{"compound": "BeSrCaFeO6", "space_group": "F-43m", "method": "r²SCAN", "net magnetic moment μ [μ_B/atom]": 0.40}
{"compound": "TiAl3-type Pt3V", "system": "[001] axis strained uniaxially by -3%", "method": "MS2", "net magnetic moment μ [μ_B/atom]": 0.26, "lab value": "unstrained Pt3V (I4/mmm): saturation moment per atom 0.025 μB (4.2 K, high-field magnetization to 150 kOe)"}
{"compound": "manganese cobalt boride Mn2Co21B6", "space_group": "#225", "method": "r²SCAN", "net magnetic moment μ [μ_B/atom]": 1.24}
{"compound": "cesium lithium rhodium oxide Cs2Li2RhO4", "space_group": "#71", "system": "(001) plane strained biaxially by +3%, remaining dimensions unchanged", "method": "HSE", "net magnetic moment μ [μ_B/atom]": 0.11}
{"compound": "Heusler GaCo2Fe", "system": "(001) plane strained biaxially by +1.6%, remaining dimensions unchanged", "method": "r²SCAN", "net magnetic moment μ [μ_B/atom]": 1.31, "lab value": "unstrained GaCo2Fe (Fm-3m): saturation moment per atom 1.292 μB"}
{"compound": "V-Pd-Ag-Au compound V4Pd4AgAu3", "space_group": "#5", "system": "+0.5% biaxial strain parallel to (001)", "method": "GGA-PBEsol", "remark": "doubtful", "net magnetic moment μ [μ_B/atom]": 0.01}
{"compound": "Heusler FeCo2Si", "method": "r²SCAN", "net magnetic moment μ [μ_B/atom]": 1.49, "lab value": "saturation moment per atom 1.492 μB (L2_1 Heusler, 5 K, SQUID magnetometry)"}
{"compound": "titanium manganese telluride TiMnTe4", "space_group": "#12", "system": "under an applied pressure of 8 GPa", "method": "rev-vdW-DF2", "net magnetic moment μ [μ_B/atom]": 0.37}
{"compound": "Co-Pt-Pd compound Co2Pt3Pd2", "space_group": "#12", "system": "AFM, alternating (010) planes", "method": "WC", "net magnetic moment μ [μ_B/atom]": 0.00}
{"compound": "nickel vanadium oxide NiVO4", "space_group": "#13", "method": "mBEEF", "net magnetic moment μ [μ_B/atom]": 0.17}
{"compound": "cobalt hafnium zirconium sulfide Co2HfZr2S8", "space_group": "#12", "system": "in the unit cell of Mn2HfZr2S8", "method": "HSE", "net magnetic moment μ [μ_B/atom]": 0.15}
{"compound": "Ba2UMnS6", "space_group": "Fm-3m", "method": "HSE", "net magnetic moment μ [μ_B/atom]": 0.50}